HSE06 predicts that the Al$_\text{Sn}$ defect (12-fold site) in tetragonal Y$_{2}$Sn$_{3}$Sb (I4$_{1}$/amd) (site fraction 1/12) has a DOS near E$_{F}$ (about ±0.4 eV) of 0.326 states/eV per atom.
OFR2 predicts that the Au$_\text{Ag}$ defect in tetragonal AgGa$_{6}$Sn (P4/mmm) (site fraction 1/4) (remark: doubtful: it includes the strain energy of another functional's geometry) has a substitution energy of -0.3 eV.
HISS predicts that the Al$_\text{B}$ defect in tetragonal Ni$_{2}$B (dinickel boride) (I4/mcm) (25% Al-doped) (remark: doubtful: the k-mesh, or the interpolation on it, may be too coarse) has a DOS near E$_{F}$ (about ±0.4 eV) of 0.327 states/eV per atom.
r2SCAN gives hexagonal TiCuGa (P$\bar{6}$2m) a cell volume per atom of 14 Å³/atom.
LDA predicts that cubic KSF (Fm$\bar{3}$m) has a cell volume per atom of 13 Å³/atom. Measurements on it find a volume of 14.99 Å³/atom (diffraction).
LDA predicts that a two-dimensional structure of beta-diarsenic tritelluride (layer number N = 1) has an E$_{vac}$ − E$_{VBM}$ of 5.0 eV.
PET-OMAD-S (machine-learned potential) gives orthorhombic BaZn$_{2}$Al$_{5}$ (Immm) a formation energy per atom of -0.1 eV atom⁻¹.
PET-OMat-S (machine-learned potential) gives monoclinic Ba$_{3}$Hf$_{3}$AsP$_{5}$ (Cm) a cell volume per atom of 25 Å³/atom.
WC gives monoclinic ordered Mg$_{0.2}$Cd$_{0.2}$Zn$_{0.6}$Te (Cm) (remark: doubtful: it includes the strain energy of another functional's geometry) a formation energy per atom of -0.4 eV atom⁻¹.
BEEF-vdW predicts that a (110)-oriented tetragonal Ru$_{2}$NiGeSi$_{2}$ surface (P4/mmm) (6.3-Å-thick slab) has a WF of 5.0 eV.
r²SCAN+SOC predicts that a (110)-oriented cubic TaIrZn$_{2}$ surface (F$\bar{4}$3m) (6.5-Å-thick slab) has a surface energy γ of 1.9 J m-2.
LDA predicts that trigonal RhNi$_{3}$Se$_{8}$ (P$\bar{3}$m1) has a DOS near E$_{F}$ (about ±0.4 eV) of 0.436 states/eV per atom.
PET-MAD-S 1.6 (machine-learned potential) gives cubic Ba$_{3}$SrAg (Pm$\bar{3}$m) a bulk modulus B of 9 GPa.
HSE06 gives a (100)-oriented monoclinic CaIrB surface (C2/m) (10.5-Å-thick slab) a DOS near E$_{F}$ (about ±0.2 eV) of 0.241 states/eV per atom.
r2SCAN predicts that the Ga$_\text{Pb}$ defect in rhombohedral PbRu$_{2}$ZrO$_{6}$ (R3) (site fraction 1/4) has an a of 5.434 Å, a unit cell dimension c of 13.98 Å, an average bond length at the dopant site (3 nearest neighbors) of 1.960 Å and a relative change in volume per atom of -2.485 %.
HISS predicts that a (001)-oriented triclinic CuCo$_{2}$As$_{2}$O$_{8}$ surface (P$\bar{1}$) (18.7-Å-thick slab) has an electron affinity (EA) of 5.0 eV.
r²SCAN+rVV10 gives a (100)-oriented orthorhombic Mg$_{8}$Pd$_{2}$Sn$_{3}$ surface (Cmmm) (4.3-Å-thick slab) a WF of 3.6 eV.
PBE0 gives Rb2TlInO4 (P2/m) a calculated max. energy gap near E$_{F}$ of 3.131 eV and a calculated electronic gap between occupied and empty levels of 3.131 eV.
PBEsol gives a (110)-oriented orthorhombic Mg$_{3}$ZrAu$_{2}$ surface (Pmc2$_{1}$) (8.1-Å-thick slab) a DOS near E$_{F}$ (about ±0.2 eV) of 0.586 states/eV per atom.
PBEsol predicts that the (010) surface of BaHOBr (Pnma) (8.6 Å film) has a surface energy γ of 0.3 J m-2.
PBEsol predicts that rhombohedral Zr$_{6}$NO (R$\bar{3}$) has a DOS near E$_{F}$ (about ±0.4 eV) of 0.703 states/eV per atom.
PET-OMAD-S (machine-learned potential) gives orthorhombic MgScGa (Pnma) a lowest ω$_{opt}$(Γ) (< 0 if imaginary) of 72.50 cm-1.
PBEsol gives Si substituting for Ga in La5Ga2 (C2/c) (1 in 8) a substitution energy of -0.3 eV.
HSE06+D3(BJ) predicts that the As$_\text{Se}$ defect (site 2 of 3) in monoclinic NiV$_{2}$Se$_{6}$ (C2/m) (site fraction 1/18) has a DOS near E$_{F}$ (about ±0.4 eV) of 0.225 states/eV per atom.